sodium lanthanum titanate (Amm2), strained +1.8% in shear between [010] and [001]
functional: DFT (PBE)
strain energy: 0.277 meV atom⁻¹

HfZr₂N₃ (P2/m)
functional: SevenNet-0 (machine-learned potential)
frequency of the lowest Γ-point optical mode (negative values denote imaginary frequencies): 69.61 1/cm

Al₂SnO₅ (Cmcm)
functional: DFT (PBEsol)
average volume per atom: 11.0 Å^3/atom

Re2AgAl (P4/mmm)
functional: r2SCAN meta-GGA
unit cell dimension a: 2.925 Å
unit-cell edge length c: 6.962 Å
D_calc: 14.14 g/cm^3
average nearest-neighbor distance: 2.645 Å

MnFeO₃ (R3c)
functional: TPSS
remark: not the ground state
magnetic moment per atom: 1.53 μB/atom

CuGa4 (Im-3m)
functional: PET-OMat-S (machine-learned potential)
Hill shear modulus: 19.76 GPa
E_VRH: 53.38 GPa
C11: 81.67 GPa
C12: 48.61 GPa
C44: 22.26 GPa
ω_max(Γ) of the simulation cell: 249.2 1/cm

TaNbC₂ (P4/mmm)
functional: optB88-vdW
ΘD (elastic): 629.3 K

B₆N₃AsP₂ (Cm), +1% biaxial strain parallel to (001)
functional: DFT (PBEsol)
unit cell dimension a: 15.35 Å
lattice constant b: 2.923 Å
unit-cell edge length c: 4.813 Å
D_calc: 3.748 g/cm^3
average nearest-neighbor distance: 1.690 Å
shortest B nearest-neighbour distance: 1.571 Å

yttrium sesquioxide (R3̄c), with the lattice vectors of In₂O₃
functional: mBJ
calculated minimum direct band gap: 6.408 eV
lab value: unstrained Y2O3 (cubic, Ia-3): band gap 5.6 eV

Li₂TaNbO₆ (P4/m)
functional: DFT-LDA
calculated minimum direct band gap: 2.299 eV

Ni₈PI (P4̄)
functional: PET-OMat-S (machine-learned potential)
bulk modulus K: 144 GPa

Sn₂HfGeP₄ (Cm)
functional: DFT (PBE)
average volume per atom: 26.9 Å^3/atom

GeSSe, sheet
functional: DFT (PBE)
remark: doubtful
ionization potential: 6.06 eV

CoNiGeSi (Pm)
functional: LAK
average DOS within approximately ±0.2 eV of the Fermi level: 0.334 states/eV per atom

InGaAlN₃ (Cc), +2.4% biaxial strain parallel to (100)
functional: PET-OMAD-S (machine-learned potential)
average volume per atom: 12.6 Å^3/atom

Bi2Se2Te, sheet, -1.6% biaxial strain in its plane
functional: r2SCAN meta-GGA
CBM depth below vacuum: 4.34 eV

ε-indium(II) selenide
functional: PBE+D3(BJ)
Hill shear modulus: 14.47 GPa
E_VRH: 36.78 GPa
C11: 61.99 GPa
C12: 22.68 GPa
C13: 13.19 GPa

Sn₂Si₅Ge (P3m1), uniaxial [112̄0] strain of -1%
functional: MACE-MPA-0 (machine-learned potential)
strain energy: 0.677 meV atom⁻¹
uniaxial normal stress (compression negative): -0.880 GPa

TiAsCl (P3m1), ε_biax = +3% in the (0001) plane, all other strains zero
functional: optB88-vdW
calculated bandgap: 1.01 eV

hcp elemental chromium
functional: r2SCAN meta-GGA
average volume per atom: 11.6 Å^3/atom
lab value: Cr (Im-3m): volume 11.99 Å³/atom (diffraction)

wolfram
functional: DFT (PBE)
average DOS within approximately ±0.2 eV of the Fermi level: 0.452 states/eV per atom
mean magnitude of the group velocity on the Fermi surface: 7.935 10⁵ m/s
Hill shear modulus: 147.6 GPa
E_VRH: 381.3 GPa
C11: 511.9 GPa
C12: 202.1 GPa
lab value: shear modulus 160 GPa (bcc, polycrystal), Young's modulus 411 GPa (bcc), C11 502 GPa (single crystal, 298 K), C12 198 GPa (bcc)

LaNdCuO₄ (I4mm), under uniaxial strain of -2.4% in the [110] direction, other dimensions fixed
functional: DFT (PBE)
largest atomic spin magnetic moment: 2.660 μB
uniaxial normal stress (compression negative): -7.572 GPa

ZrTiGe₂Se₈ (Immm)
functional: DFT-LDA
remark: doubtful: it includes the strain energy of another functional's geometry
ΔEf: -0.49 eV/atom

CoPdPt2Ni4 (Pmmm)
functional: SevenNet-l3i5 (machine-learned potential)
average volume per atom: 12.7 Å^3/atom